Al2 Bi1 Ni4 Sb1 in Pm, monoclinic, +1% uniaxial deformation along [001]; PET-OMat-S (machine-learned potential); cell volume per atom 15.4 Å³/atom
B8 beryllium selenide; PBEsol+D3; cell volume per atom 14.2 Å³/atom
B8 Fe1 Ta3 in P6/mmm, hexagonal; DFT (PBE); cell volume per atom 8.7 Å³/atom
ThSbTe in P4/nmm; DFT (PBEsol); cell volume per atom 28.9 Å³/atom
Br3 Cu1 Li2 in P-3m1, trigonal; DFT (PBEsol); cell volume per atom 19.3 Å³/atom
CrN (chromium mononitride) in I4/mmm, tetragonal; DFT (PBE); cell volume per atom 8.9 Å³/atom [observed: CrN (Fm-3m): volume 8.92 Å³/atom (diffraction)]
PbSnO3 (lead metastannate) in Pnma, orthorhombic; MACE-MPA-0 (machine-learned potential); cell volume per atom 14.0 Å³/atom [observed: PbSnO3 (Fd-3m): volume 15.39 Å³/atom (diffraction)]
Al2 C3 Nb5 in R-3m, rhombohedral; r2SCAN meta-GGA; cell volume per atom 13.9 Å³/atom